First-principles data

HfNbSe<sub>2</sub>Te<sub>2</sub> [No. 156]
functional: rVV10
elastic modulus C<sub>33</sub>: 47.09 GPa
elastic modulus C<sub>44</sub>: 13.67 GPa
max. Γ phonon freq. (computed cell): 248.7 cm^-1
Poisson's ratio from the Hill-averaged bulk and shear moduli: 0.237

Zn<sub>2</sub>Cd<sub>2</sub>S<sub>2</sub>SeTe [No. 81], 2:2 superlattice
functional: HSE06
mass density: 5.090 g/cm3
mean distance to the closest neighbouring atom: 2.486 angstrom
cell parameter a: 5.872 angstrom
unit cell dimension c: 11.85 angstrom
mean nearest-neighbour (NN) distance of zinc for a coordination number of 4: 2.480 angstrom
mean nearest-neighbour (NN) distance of cadmium for a coordination number of 4: 2.633 angstrom

Hf<sub>4</sub>InGaC<sub>2</sub> [No. 166], 1:1 superlattice
functional: vdW-DF-C09
remark: doubtful: it includes the strain energy of another functional's geometry
ΔH<sub>f</sub>: -0.79 eV per atom

rutile tungsten dioxide [No. 136]
functional: PBEsol
elastic modulus C<sub>33</sub>: 535.0 GPa
elastic modulus C<sub>44</sub>: 153.9 GPa
Poisson's ratio from the Hill-averaged bulk and shear moduli: 0.287

Y2PdAg [Fm-3m]
functional: PBEsol
electronic density of states near the Fermi level (within about 0.4 eV): 0.721 states/eV per atom

Mg<sub>4</sub>PdPtCu<sub>6</sub> [No. 166], 2:2 superlattice
functional: PBEsol
volume per atom: 14.5 Å³/atom

Ca<sub>2</sub>Eu<sub>2</sub>As<sub>2</sub>O [No. 35], 2:2 superlattice
functional: HSE12s
highest spin moment of any atom: 6.945 μ_B

YCu<sub>3</sub>As<sub>2</sub> [No. 164]
functional: LDA
volume per atom: 15.3 Å³/atom

TiNi<sub>2</sub>Si<sub>2</sub> [No. 139]
functional: r²SCAN-L
remark: doubtful: it includes the strain energy of another functional's geometry
ΔH<sub>f</sub>: -0.57 eV per atom

CsTlPdSe<sub>2</sub> [No. 44]
functional: PBEsol
volume per atom: 29.1 Å³/atom

Na2TiCrSe4 [P2/m]
functional: PBEsol
remark: doubtful: it includes the strain energy of another functional's geometry
ΔH<sub>f</sub>: -1.03 eV per atom

CoIrAl<sub>2</sub> [No. 123], 2:2 superlattice
functional: r2SCAN
electron spin polarization in an energy window around E<sub>F</sub>: 35.41 %
highest spin moment of any atom: 0.540 μ_B

Sc<sub>4</sub>Mn<sub>2</sub>Fe<sub>2</sub>Si<sub>3</sub>Ge [No. 6], 4:4 superlattice
functional: PBEsol
volume per atom: 14.8 Å³/atom

cadmium titanate [No. 161]
functional: r2SCAN
volume per atom: 11.3 Å³/atom
experimental value: CdTiO3 (Pna21): volume 11.03 Å³/atom (diffraction)

NbGeO4 [Cmmm], 1 + 1 superlattice
functional: HSE06
remark: doubtful: it includes the strain energy of another functional's geometry
ΔH<sub>f</sub>: -2.20 eV per atom

C15 LaOs<sub>2</sub> [No. 227]
functional: HSE06
theoretical VBM–CBM gap: 0.00 eV
experimental value: band gap 0 eV (C15, a metal, no gap)